Computed values

1. Ta2O5 (Pmmn): r²SCAN volume 13.8 Å³/atom; vs lab value: Ta2O5 (Pmmm): volume 12.73 Å³/atom (diffraction)
2. La(CN2)F (Cmcm): r²SCAN lattice thermal conductivity in its best direction at 300 K by the Boltzmann equation in r2SCAN 3.21 W/(m K)
3. Cs2Hf(BO3)2 (R-3m), gap: G0W0: the Bethe-Salpeter equation (on r²SCAN's bands) binding energy of the lowest singlet exciton by the Bethe-Salpeter equation 1.030 eV, separation of the lowest singlet from the first that isn't dark 872 meV, height of the lowest singlet exciton above the lowest triplet 14.0 meV
4. Sr3Nb6O11 (P-3m1): r²SCAN electronic permittivity by r2SCAN 6.82
5. Ti3AlO (Cmcm): anisotropic Eliashberg theory in r²SCAN superconducting temperature by anisotropic Eliashberg theory in r2SCAN, with any correction for spin-orbit coupling 0.5 K
6. hexagonal GaS: r²SCAN+rVV10 calculated least direct gap 2.15 eV; vs lab value: smallest direct gap 3.05 eV (hexagonal)
7. MgHf2N3(101) surface (Pnma): r²SCAN work function 2.20 eV
8. Pr3Nd2N4 (P-3m1): r²SCAN volume 20.0 Å³/atom